DFT results

DFT-LDA predicts that trigonal CdZnSSe (P3m1, trigonal) has an electron effective mass of 0.08 m_e.
rVV10 gives WMoTe4 (Pm) (+3% shear strain between [010] and [001]) a density of states N(E) averaged over approximately EF ± 0.4 eV of 0.331 states/eV per atom, a strain energy of 1.535 meV atom⁻¹ and a shear stress component of 0.598 GPa.
GGA-PBE gives a 2D sheet of PbO (lead monoxide) a calculated energy gap of 2.51 eV.
PET-OMat-S (machine-learned potential) predicts that gamma''-iron mononitride (under uniaxial strain of +1.6% in the [110] direction) (remark: without LO-TO splitting) has a maximum zone-center phonon frequency (no LO-TO splitting) of 609 1/cm.
optB88-vdW gives tetragonal Ca3AlN3 (P4/mmm, tetragonal) a calculated energy gap of 0.00 eV.
HSEsol gives hexagonal RbFeCl3 (P63/mmc, hexagonal) a magnetic moment per atom of 0.80 μ_B/atom.
DFT-LDA gives monoclinic ZrTiN2 (C2/m, monoclinic) a ΔHf of -2.35 eV atom⁻¹.
MACE-MPA-0 (machine-learned potential) gives rhombohedral ZnSnCl6 (R-3, rhombohedral) a c44 of 13.59 GPa, a Poisson's ratio νH in the Hill approximation of 0.226, a longitudinal wave speed cL in a polycrystal of 3.315 km/s, a S-wave velocity of the polycrystalline material of 1.973 km/s and a Debye temperature from elastic constants of 221.8 K.
optB88-vdW gives orthorhombic Nb3CB2 (Amm2, orthorhombic) a volume of 12.3 Å3/atom.
PET-MAD-S 1.6+D3(BJ) (machine-learned potential) predicts that tetragonal LiCuBr2 (P-4m2, tetragonal) ((001) biaxial strain, ε = +0.75%) has a volume of 22.3 Å3/atom.
SCAN gives monoclinic TaVO5 (P2/m, monoclinic) a calculated energy gap of 0.78 eV.
GGA-PBE gives CoZn (P6/mmm) (no spin) (remark: doubtful) a density of states N(E) averaged over approximately EF ± 0.4 eV of 1.422 states/eV per atom.
DFT-LDA predicts that rhombohedral Sc2CS (R3m, rhombohedral) has an electron effective mass of 1.63 m_e.
r2SCAN meta-GGA gives orthorhombic W2Mo (Fmmm, orthorhombic) (under uniaxial strain of +0.75% in the [010] direction) an a-axis length of 3.161 angstrom, a b-axis lattice constant of 4.509 angstrom, a unit cell dimension c of 13.42 angstrom, a crystallographic density Dx of 16.10 g/cm^3, an average nearest-neighbour interatomic distance of 2.736 angstrom and a shortest bond length from W to its first coordination sphere of 2.736 angstrom.
HSE06@PBE gives tetragonal ZrGeO4 (zirconium germanate) (I-4m2, tetragonal) (pressure: 4 GPa) a calculated energy gap of 4.84 eV.
DFT-LDA gives Sc3Al2N5 (C2/m) (-1.5% biaxial strain in the (100) plane) a calculated smallest direct gap of 1.258 eV.
DFT-LDA predicts that trigonal In2Ga2SSe3 (P3m1, trigonal) (-1.5% biaxial strain parallel to (0001), zero out-of-plane strain) has a strain energy of 4.071 meV atom⁻¹ and an average in-plane normal stress (+ tensile, − compressive) of -1.790 GPa.
GGA-PBE predicts that orthorhombic Cd2MgZnS2Se2 (Fmm2, orthorhombic) (under uniaxial strain of -2.4% in the [010] direction) has a strain energy of 2.632 meV atom⁻¹ and a longitudinal stress in uniaxial tension (+) or compression (−) of -1.298 GPa.
GGA-PBE gives rhombohedral CoNi3Si4 (R3, rhombohedral) ((0001) biaxial strain, ε = -3%) a density of states N(E) averaged over approximately EF ± 0.2 eV of 0.302 states/eV per atom, a strain energy of 21.37 meV atom⁻¹ and an average in-plane normal stress (+ tensile, − compressive) of -10.40 GPa.
PBE0 gives tetragonal TiZrO4 (P-4m2, tetragonal) a calculated energy gap of 4.70 eV. Experiment gives TiZrO4 (alloy, Pbcn) a band gap of 3.65 eV (diffuse reflectance at room temperature).
GGA-PBEsol gives monoclinic K2TiCl6 (potassium hexachlorotitanate) (P21/c, monoclinic) a volume of 25.9 Å3/atom. In the lab, K2TiCl6 (Fm-3m) shows a volume of 26.08 Å³/atom (diffraction).
GGA-PBE predicts that SiGe5N8 (Pm) (remark: doubtful: it includes the strain energy of another functional's geometry) has a ΔHf of -0.19 eV atom⁻¹.
GFN1-xTB (tight binding) gives trigonal SiGe3 (P3m1, trigonal) ((0001) biaxial strain, ε = +1%) a strain energy of 2.251 meV atom⁻¹ and an average in-plane normal stress (+ tensile, − compressive) of 1.494 GPa.
r2SCAN meta-GGA predicts that tetragonal Sn5C2Ge3 (I-4m2, tetragonal) (remark: doubtful: it includes the strain energy of another functional's geometry) has a ΔHf of 0.50 eV atom⁻¹.
GGA-PBEsol gives Sr4RhTaO8 (C2/m) a volume of 13.9 Å3/atom.
GGA-PBEsol predicts that cubic LuNi4Sn (F-43m, cubic) ((001) biaxial strain, ε = +0.5%) has a volume of 13.7 Å3/atom. Measurements on unstrained LuNi4Sn (F-43m) find a volume of 14.18 Å³/atom (diffraction).
GGA-PBEsol gives trigonal Cu2CdSnO4 (P-3m1, trigonal) (under uniaxial strain of -2% in the [1-100] direction) an a-axis length of 3.365 angstrom, a unit cell dimension c of 11.55 angstrom, a crystallographic density Dx of 6.110 g/cm^3, an average nearest-neighbour interatomic distance of 1.897 angstrom, a shortest bond length from Sn to its first coordination sphere of 2.196 angstrom and a first-shell Sn bond distance (max.) of 2.215 angstrom.
MACE-MPA-0 (machine-learned potential) gives hexagonal Na2AuNbO4 (P-6m2, hexagonal) a ΔHf of -1.57 eV atom⁻¹.
PET-OMat-S (machine-learned potential) gives anatase titania (under uniaxial strain of -2.25% in the [001] direction, other dimensions fixed) a strain energy of 3.543 meV atom⁻¹ and a longitudinal stress in uniaxial tension (+) or compression (−) of -4.339 GPa.
GGA-PBEsol predicts that hexagonal Ge3Si3N8 (P-6, hexagonal) has a volume of 11.5 Å3/atom.
PBE0@PBE predicts that monoclinic Zn2SO4 (P2/c, monoclinic) ((001) biaxial strain, ε = +1.5%) has a calculated smallest direct gap of 4.881 eV.
GGA-PBE predicts that monoclinic RuCo2NiSi8 (C2/m, monoclinic) ((010) biaxial strain, ε = -0.5%) has a volume of 13.4 Å3/atom.